DFT results

Within PET-MAD-S 1.6 (machine-learned potential), InAu5 (space group No. 155) (remark: without LO-TO splitting) is found to have a highest zone-center phonon frequency of 125 cm-1.
Co3IrSi4 (space group No. 146) was studied in PBEsol (remark: without LO-TO splitting), where its highest zone-center phonon frequency equals 436 cm-1.
Within rVV10, HHgCl3 (space group No. 2) (P = 1.5 GPa) (remark: without LO-TO splitting) is found to have a highest zone-center phonon frequency of 2472 cm-1.
AuSr2P (space group No. 166) was studied in PBEsol (remark: without LO-TO splitting), where its highest zone-center phonon frequency equals 213 cm-1.
Ga2Mg3O6 (space group No. 160) (-0.8% equibiaxial strain in (0001)) was studied in r2SCAN (remark: without LO-TO splitting), where its highest zone-center phonon frequency equals 710 cm-1.
La2Ba2O2S3 (space group No. 12) (fixed Sr2La2O2S3 cell) was studied in PBEsol (remark: without LO-TO splitting), where its highest zone-center phonon frequency equals 510 cm-1.
Within PBEsol, LiSbTe2 (space group No. 166) (remark: without LO-TO splitting) is found to have a highest zone-center phonon frequency of 219 cm-1.
Within r2SCAN, Mg6GeO8 (space group No. 225) (P = 6 GPa) (remark: without LO-TO splitting) is found to have a highest zone-center phonon frequency of 645 cm-1.
Within r2SCAN, SnC (space group No. 136) (uniaxial [001] strain of +1%, laterally clamped) (remark: without LO-TO splitting) is found to have a highest zone-center phonon frequency of 684 cm-1.
ordered Hf0.5Ti0.5SSe (space group No. 12) was studied in rVV10 (remark: without LO-TO splitting), where its highest zone-center phonon frequency equals 310 cm-1.
CuInS2 (space group No. 156) (fixed YCuS2 cell) was studied in SevenNet-0+D3(BJ) (machine-learned potential) (remark: without LO-TO splitting), where its highest zone-center phonon frequency equals 307 cm-1. Measurements on unstrained CuInS2 (I-42d) find a highest zone-centre phonon of 328 cm⁻¹ (infrared spectroscopy).
Pd5ZnV2 (space group No. 139) was studied in r2SCAN (remark: without LO-TO splitting), where its highest zone-center phonon frequency equals 242 cm-1.
Al3Ni (space group No. 12) (uniaxial strain ε = -1% along [100]) was studied in PET-OMAD-S (machine-learned potential) (remark: without LO-TO splitting), where its highest zone-center phonon frequency equals 399 cm-1.
Ca2Al2In (space group Immm) was studied in PET-MAD-S 1.6 (machine-learned potential) (remark: without LO-TO splitting), where its highest zone-center phonon frequency equals 294 cm-1.
Within PBEsol, W2MoN6 (space group No. 21) (remark: without LO-TO splitting) is found to have a highest zone-center phonon frequency of 1171 cm-1.
Within MACE-MPA-0 (machine-learned potential), Rb2CdBr4 (space group I4/mmm) (remark: without LO-TO splitting) is found to have a highest zone-center phonon frequency of 139 cm-1.
ScGe2SbSe5 (space group Cm) was studied in HSE06 (remark: without LO-TO splitting), where its highest zone-center phonon frequency equals 239 cm-1.
Within r2SCAN, CdCu2SiSe2Te2 (space group No. 5) (remark: without LO-TO splitting) is found to have a highest zone-center phonon frequency of 382 cm-1.
TiSiC2 (space group No. 115) (uniaxial [001] strain of +2%, laterally clamped) was studied in PBEsol (remark: without LO-TO splitting), where its highest zone-center phonon frequency equals 797 cm-1.
Sr2SeH2 (space group I4/mmm) was studied in HSE06 (remark: without LO-TO splitting), where its highest zone-center phonon frequency equals 948 cm-1.
NO2 (space group No. 2) (P = 8 GPa) was studied in r2SCAN+D3(BJ) (remark: without LO-TO splitting), where its highest zone-center phonon frequency equals 1789 cm-1. Experiment gives NO2 (Im-3) at ambient pressure a highest zone-centre phonon of 1724 cm⁻¹ (Raman).
Within PBEsol, Ti2NbCu6 (space group P6/mmm) (remark: without LO-TO splitting) is found to have a highest zone-center phonon frequency of 271 cm-1.
Al3CuNbTa (space group No. 160) was studied in vdW-DF3-opt2 (remark: without LO-TO splitting), where its highest zone-center phonon frequency equals 540 cm-1.
CrZr2N (space group No. 166) was studied in HSE06 (remark: without LO-TO splitting), where its highest zone-center phonon frequency equals 514 cm-1.